Computed values

Calculations on a sheet of MoS2 with DFT (LDA) yield an electron affinity of 4.36 eV.

With HSE06@PBE, we obtain for a sheet of InGaTe2 (two layers, turned 180°, Te over a hollow) (remark: doubtful) an ionization potential of 5.19 eV.

With DFT-PBE, we obtain for CsSnClI2 in Pmmm a hole mass (harmonic mean over directions) of 0.339 m_e.

With PBE+D3(BJ), we obtain for a 2D slab of InTe (two layers, turned 180°, Te over Te) an electron affinity of 3.95 eV.

With HSE06@PBE, we obtain for S3SeSnZr in P3m1, trigonal a calculated band gap of 1.23 eV.

Calculations on ordered Al0.5In0.25Ga0.25P0.5As0.5 in R3m, rhombohedral (1 + 1 superlattice) with PBE0 (remark: doubtful: differences from other cells or methods may come from unequal k-meshes, smearings or other settings) yield a calculated band gap of 2.32 eV.

Calculations on AlIn3NPSb2 in Pmm2, orthorhombic (2 + 2 superlattice) with DFT-PBEsol yield a volume of 25.0 Å³ per atom.

With PET-OMat-S (machine-learned potential), we obtain for ordered InP0.5As0.5 in P-4m2, tetragonal a formation energy of -0.23 eV per atom.

With DFT-PBEsol, we obtain for AlTiW4 in Cmmm, orthorhombic (1 + 1 superlattice) a volume of 15.5 Å³ per atom.

Calculations on TiPd2NiSi4 in Pm with DFT-PBE yield a density of 6.219 g/cm³, a mean distance to the nearest neighbour of 2.449 Å, a lattice constant a of 5.808 Å, a lattice constant b of 3.042 Å, a lattice constant c of 6.526 Å and a β of the conventional cell of 91.04 °.

Calculations on antiperovskite CdCNi3 in Pm-3m with DFT-PBEsol (remark: doubtful) yield a density of states within about 0.4 eV of the Fermi level of 0.658 states/eV per atom.

With WC, we obtain for ordered PbS0.5Se0.25Te0.25 in Pm, monoclinic (remark: doubtful: the cells may differ in a second way, such as a distortion that only some of them made, so their differences needn't come from the stated change) a mean electron effective mass of 0.35 electron masses.

Calculations on AgCu2In in P4/mmm, tetragonal with WC yield a volume of 15.3 Å³ per atom.

Calculations on cubic O3SrTi with optB86b-vdW yield a calculated band gap of 1.80 eV. Measurements on it find a band gap of 3.26 eV (an indirect gap, at a low temperature, by optical absorption, on a single crystal).

Calculations on 2H-Se2W in P6_3/mmc, hexagonal with PBE+D3(BJ) yield a density of 9.532 g/cm³, a mean distance to the nearest neighbour of 2.534 Å, a lattice constant a of 3.279 Å, a lattice constant c of 12.79 Å and a mean distance from Se to its 3 nearest neighbours of 2.534 Å. As measured, Se2W (P63/mmc) has a density of 9.35 g/cm³ (2H) and a = 3.277, c = 12.947 Å (X-ray diffraction).

With DFT (LDA), we obtain for NaInI4 in P3m1 a calculated band gap of 0.00 eV.